DFT results

We ran DFT-HSE06 on Mg2Cd3S3Se2 (Imm2) (-1% uniaxial strain along [001]) and found that its lattice constant a is 4.197 Å, its lattice constant b is 4.204 Å, its lattice constant c is 29.02 Å, its density is 4.150 g/cm³, its mean distance to the nearest neighbour is 2.528 Å and its shortest distance from Cd to its first shell of neighbours is 2.553 Å.
We ran r²SCAN+rVV10 on InB2N3 (P63/m) and found that its lattice constant a is 4.880 Å, its lattice constant c is 6.378 Å, its density is 4.506 g/cm³ and its mean distance to the nearest neighbour is 1.560 Å.
We ran DFT-PBEsol on FeTi2S4 (Fd-3m) (at 2 GPa) and found that its lattice constant a is 9.799 Å, its density is 3.951 g/cm³, its mean distance to the nearest neighbour is 2.241 Å, its shortest distance from Fe to its first shell of neighbours is 2.168 Å, its longest distance from Fe to its first shell of neighbours is 2.169 Å and its change in volume is -1.895 %. As measured, FeTi2S4 (heideite, C2/m) at ambient pressure has a density of 3.95 g/cm³.
We ran DFT-HSE06 on Hg2Zn5S5Se2 (R3m) and found that its lattice constant a is 3.983 Å, its lattice constant c is 68.76 Å, its density is 5.517 g/cm³, its mean distance to the nearest neighbour is 2.392 Å, its shortest distance from S to its first shell of neighbours is 2.337 Å and its longest distance from S to its first shell of neighbours is 2.535 Å.
We ran DFT-PBEsol on MnGaGe (No. 129) (+1% equibiaxial strain in (001)) and found that its lattice constant a is 3.931 Å, its lattice constant c is 5.731 Å, its density is 7.400 g/cm³, its mean distance to the nearest neighbour is 2.497 Å, its shortest distance from Mn to its first shell of neighbours is 2.514 Å and its longest distance from Mn to its first shell of neighbours is 2.779 Å. In the lab, unstrained MnGaGe (Cu2Sb type, P4/nmm) shows a = 3.963, c = 5.895 Å.
When K3Ag3SbAs (No. 160) (at 4.5 GPa) is calculated with DFT-HSE06, the lattice constant a is 5.851 Å, the lattice constant c is 21.23 Å, the density is 5.048 g/cm³, the mean distance to the nearest neighbour is 2.865 Å, the shortest distance from K to its first shell of neighbours is 3.156 Å and the longest distance from K to its first shell of neighbours is 4.039 Å.
We ran DFT-r2SCAN on Ag5Li3 (P4/mmm) (at 3 GPa) and found that its lattice constant a is 2.869 Å, its lattice constant c is 15.92 Å, its density is 7.098 g/cm³, its mean distance to the nearest neighbour is 2.782 Å, its shortest distance from Li to its first shell of neighbours is 2.694 Å and its longest distance from Li to its first shell of neighbours is 2.905 Å.
When rhombohedral perovskite LaCuO3 (-1% axial strain in the [11-20] direction) is calculated with DFT-r2SCAN, the lattice constant a is 5.496 Å, the lattice constant c is 13.21 Å, the density is 7.271 g/cm³, the mean distance to the nearest neighbour is 2.048 Å, the shortest distance from La to its first shell of neighbours is 2.468 Å and the longest distance from La to its first shell of neighbours is 2.786 Å. When unstrained LaCuO3 (R-3c) is measured, a = 5.499, c = 13.217 Å (diffraction).
We ran DFT-r2SCAN on body-centered tetragonal In (+1% axial strain in the [001] direction) and found that its lattice constant a is 3.231 Å, its lattice constant c is 5.062 Å, its density is 7.214 g/cm³, its mean distance to the nearest neighbour is 3.231 Å, its shortest distance from In to its first shell of neighbours is 3.231 Å and its longest distance from In to its first shell of neighbours is 3.410 Å. Measurements on unstrained In (A6, I4/mmm) find a density of 7.31 g/cm³ (298 K). Measurements on unstrained In (tetragonal, I4/mmm) find a = 4.598 Å (298 K, face-centred cell).
When Ba2AuCuAs2 (P-6m2) is calculated with DFT-r2SCAN, the lattice constant a is 4.475 Å, the lattice constant c is 9.158 Å, the density is 7.162 g/cm³, the mean distance to the nearest neighbour is 2.868 Å, the shortest distance from Ba to its first shell of neighbours is 3.436 Å and the longest distance from Ba to its first shell of neighbours is 3.468 Å.
We ran DFT-HSE06 on CuMoO4 (Cmcm) (+0.8% uniaxial strain along [100]) and found that its lattice constant a is 5.677 Å, its lattice constant b is 9.367 Å, its lattice constant c is 5.931 Å, its density is 4.707 g/cm³, its mean distance to the nearest neighbour is 1.796 Å and its shortest distance from O to its first shell of neighbours is 1.696 Å.
When C10H10FeN4O10 (No. 2) (at 3 GPa) is calculated with r²SCAN+rVV10, the lattice constant a is 4.558 Å, the lattice constant b is 6.121 Å, the lattice constant c is 11.90 Å, the density is 2.253 g/cm³, the mean distance to the nearest neighbour is 1.173 Å and the shortest distance from N to its first shell of neighbours is 1.031 Å. In experiments on C10H10FeN4O10 (P-1), a = 4.929, b = 6.426, c = 12.281 Å (single crystal, 298 K, single-crystal X-ray diffraction, on the paper's own axes).
When CdIn2SiO6 (No. 146) (+3% axial strain in the [0001] direction) is calculated with DFT-r2SCAN, the lattice constant a is 5.377 Å, the lattice constant c is 27.27 Å, the density is 6.802 g/cm³, the mean distance to the nearest neighbour is 1.917 Å, the shortest distance from In to its first shell of neighbours is 2.070 Å and the longest distance from In to its first shell of neighbours is 2.336 Å.
When Sn3S4Te2 (No. 156) (-1% equibiaxial strain in (0001)) is calculated with r²SCAN+D3(BJ), the lattice constant a is 3.757 Å, the lattice constant c is 18.95 Å, the density is 5.301 g/cm³, the mean distance to the nearest neighbour is 2.665 Å, the shortest distance from Te to its first shell of neighbours is 2.882 Å and the longest distance from Te to its first shell of neighbours is 2.891 Å.
We ran r²SCAN+D3(BJ) on Ti3S4SeTe (P3m1) and found that its lattice constant a is 3.473 Å, its lattice constant c is 17.81 Å, its density is 4.270 g/cm³, its mean distance to the nearest neighbour is 2.482 Å, its shortest distance from S to its first shell of neighbours is 2.430 Å and its longest distance from S to its first shell of neighbours is 2.439 Å.
When C7H5P (No. 7) (at 1 GPa) is calculated with HSE06+D3, the lattice constant a is 3.815 Å, the lattice constant b is 5.629 Å, the lattice constant c is 13.66 Å, the density is 1.364 g/cm³, the mean distance to the nearest neighbour is 1.163 Å and the shortest distance from C to its first shell of neighbours is 1.067 Å.
We ran r²SCAN+D3(BJ) on Mo3S2Te4 (No. 156) (at 1.5 GPa) and found that its lattice constant a is 3.378 Å, its lattice constant c is 20.48 Å, its density is 7.074 g/cm³, its mean distance to the nearest neighbour is 2.611 Å, its shortest distance from Te to its first shell of neighbours is 2.690 Å and its longest distance from Te to its first shell of neighbours is 2.691 Å.
We ran rVV10 on Cu2RhCl6 (R-3) and found that its lattice constant a is 6.190 Å, its lattice constant c is 17.32 Å, its density is 3.837 g/cm³ and its mean distance to the nearest neighbour is 2.249 Å.
We ran DFT-HSE06 on Sr2AuAsO6 (No. 12) (-0.75% equibiaxial strain in (010)) and found that its lattice constant a is 10.57 Å, its lattice constant b is 5.303 Å, its lattice constant c is 5.015 Å, its density is 6.913 g/cm³, its mean distance to the nearest neighbour is 1.976 Å and its shortest distance from As to its first shell of neighbours is 1.767 Å.
We ran DFT-r2SCAN on Ir8Ni (No. 139) (at 5 GPa) and found that its lattice constant a is 8.069 Å, its lattice constant c is 3.807 Å, its density is 21.39 g/cm³, its mean distance to the nearest neighbour is 2.687 Å, its shortest distance from Ni to its first shell of neighbours is 2.685 Å and its longest distance from Ni to its first shell of neighbours is 2.692 Å.
We ran DFT-r2SCAN on Hf6RhPb2 (P-62m) and found that its lattice constant a is 8.009 Å, its lattice constant c is 3.490 Å, its density is 13.61 g/cm³, its mean distance to the nearest neighbour is 2.854 Å, its shortest distance from Hf to its first shell of neighbours is 2.638 Å and its longest distance from Hf to its first shell of neighbours is 3.490 Å.
We ran DFT-HSE06 on CdSiCl6 (No. 148) and found that its lattice constant a is 6.146 Å, its lattice constant c is 16.62 Å, its density is 3.236 g/cm³ and its mean distance to the nearest neighbour is 2.272 Å.
We ran DFT-HSE06 on Cu2GaAlS4 (No. 82) and found that its lattice constant a is 5.357 Å, its lattice constant c is 10.50 Å, its density is 3.878 g/cm³, its mean distance to the nearest neighbour is 2.285 Å, its shortest distance from S to its first shell of neighbours is 2.264 Å and its longest distance from S to its first shell of neighbours is 2.333 Å.
We ran r²SCAN+D3(BJ) on C6H10INO2 (No. 2) (at 4 GPa) and found that its lattice constant a is 5.307 Å, its lattice constant b is 6.054 Å, its lattice constant c is 11.38 Å, its density is 2.563 g/cm³, its mean distance to the nearest neighbour is 1.178 Å and its shortest distance from N to its first shell of neighbours is 1.023 Å. As measured, C6H10INO2 (P-1) has a = 6.165, b = 6.762, c = 11.761 Å (single crystal, 293 K, single-crystal X-ray diffraction, on the paper's own axes).